DFT results

La₂YSe [P4/nmm, tetragonal] by r²SCAN → max. atomic moment 0.22 Bohr magnetons, saturation magnetization 0.04 T, absolute spin polarisation at the Fermi level 32 %, E(lowest non-FM order) − E(FM) 80.9 meV per magnetic atom
Cr₅Ge [P3̄m1, trigonal] by r²SCAN → max. atomic moment 2.82 Bohr magnetons, saturation magnetization 0.30 T, absolute spin polarisation at the Fermi level 99 %
Cu₃Be₂O₅ [Pmmm, orthorhombic] by r2SCAN+U → max. atomic moment 0.65 Bohr magnetons, saturation magnetization 0.00 T, E(lowest non-FM order) − E(FM) -16 meV per magnetic atom
Bi2FePdO6 [P-1] by r2SCAN+U+rVV10 → max. atomic moment 3.91 Bohr magnetons, saturation magnetization 0.00 T, E(lowest non-FM order) − E(FM) -1 meV per magnetic atom
V5Ru2Pt3 [P2/m] by r²SCAN → max. atomic moment 1.56 Bohr magnetons, saturation magnetization 0.02 T, absolute spin polarisation at the Fermi level 9 %, E(lowest non-FM order) − E(FM) -117 meV per magnetic atom
Fe₂PdS₄ [P2/c, monoclinic] by r2SCAN+rVV10 → max. atomic moment 3.06 Bohr magnetons, saturation magnetization 0.00 T, absolute spin polarisation at the Fermi level 0.00 %, E(lowest non-FM order) − E(FM) -469 meV per magnetic atom
AgScIr₂O₆ [P1̄, triclinic] by r²SCAN → max. atomic moment 0.09 Bohr magnetons, saturation magnetization 0.01 T, absolute spin polarisation at the Fermi level 4 %
Cu₃GeSi₂O₉ [P2₁/m, monoclinic] by r2SCAN+U → max. atomic moment 0.74 Bohr magnetons, saturation magnetization 0.00 T, E(lowest non-FM order) − E(FM) -8 meV per magnetic atom
YFeIr [Imma, orthorhombic] by r²SCAN → max. atomic moment 2.91 Bohr magnetons, saturation magnetization 0.60 T, absolute spin polarisation at the Fermi level 30 %, E(lowest non-FM order) − E(FM) 8 meV per magnetic atom
Fe₁₁O₁₆ [P6₃mc, hexagonal] by r2SCAN+U → max. atomic moment 3.91 Bohr magnetons, saturation magnetization 0.56 T, E(lowest non-FM order) − E(FM) -218 meV per magnetic atom
FeCoB [Ima2, orthorhombic] by r²SCAN → max. atomic moment 2.51 Bohr magnetons, saturation magnetization 1.63 T, absolute spin polarisation at the Fermi level 60 %, E(lowest non-FM order) − E(FM) 141 meV per magnetic atom
La2CoSnO6 [P21/c] by r2SCAN+U+rVV10 → max. atomic moment 2.62 Bohr magnetons, E(lowest non-FM order) − E(FM) -5.2 meV per magnetic atom
Pa₂CrSi₂ [C2/m, monoclinic] by r²SCAN → max. atomic moment 2.71 Bohr magnetons, saturation magnetization 0.00 T, absolute spin polarisation at the Fermi level 0.00 %, E(lowest non-FM order) − E(FM) -155 meV per magnetic atom
Li₄CoFeS₄ [Cm, monoclinic] by r²SCAN → max. atomic moment 3.26 Bohr magnetons, saturation magnetization 0.00 T, E(lowest non-FM order) − E(FM) -89 meV per magnetic atom
Mn₂GaSn [P4/mmm, tetragonal] by r²SCAN → max. atomic moment 3.60 Bohr magnetons, saturation magnetization 0.00 T, absolute spin polarisation at the Fermi level 0.00 %, E(lowest non-FM order) − E(FM) -105.9 meV per magnetic atom
Al₃TiO₆ [P1, triclinic] by r2SCAN+U → max. atomic moment 0.68 Bohr magnetons, saturation magnetization 0.00 T, E(lowest non-FM order) − E(FM) -1 meV per magnetic atom
CdMn₂UO₆ [P1, triclinic] by r2SCAN+U+rVV10 → max. atomic moment 4.13 Bohr magnetons, saturation magnetization 0.00 T, E(lowest non-FM order) − E(FM) -7.4 meV per magnetic atom
LaMg₂MnGaP₄ [P3m1, trigonal] by r2SCAN+rVV10 → max. atomic moment 3.85 Bohr magnetons, saturation magnetization 0.00 T, absolute spin polarisation at the Fermi level 17 %, E(lowest non-FM order) − E(FM) -373 meV per magnetic atom
Mn₁₁Si₉N₂₀ [I4̄, tetragonal] by r²SCAN → max. atomic moment 3.78 Bohr magnetons, saturation magnetization 0.08 T, absolute spin polarisation at the Fermi level 100 %, E(lowest non-FM order) − E(FM) -347 meV per magnetic atom
Ni₃NbO₆ [C2/c, monoclinic] by r2SCAN+U (remark: the magnetic order is undecided) → max. atomic moment 1.68 Bohr magnetons, saturation magnetization 0.11 T, E(lowest non-FM order) − E(FM) -25 meV per magnetic atom
Fe₆TeO₁₂ [R3̄, rhombohedral] by r²SCAN → max. atomic moment 3.81 Bohr magnetons, saturation magnetization 0.00 T, E(lowest non-FM order) − E(FM) -181 meV per magnetic atom
Mn3CoSb5 [C2221] by r2SCAN+rVV10 → max. atomic moment 3.78 Bohr magnetons, saturation magnetization 0.71 T, absolute spin polarisation at the Fermi level 24 %, E(lowest non-FM order) − E(FM) 8 meV per magnetic atom
Sr₂CuO₃ [Immm, orthorhombic] by r2SCAN+U → max. atomic moment 0.53 Bohr magnetons, saturation magnetization 0.00 T, E(lowest non-FM order) − E(FM) -175 meV per magnetic atom; vs experiment: ordered moment = 0.06 μB (orthorhombic chain cuprate, single crystal, for Cu, muon spin rotation and neutron diffraction)
WOI₂ [P1̄, triclinic] by r2SCAN+rVV10 (remark: the magnetic order is undecided) → max. atomic moment 0.05 Bohr magnetons, saturation magnetization 0.00 T, absolute spin polarisation at the Fermi level 33 %, E(lowest non-FM order) − E(FM) 1 meV per magnetic atom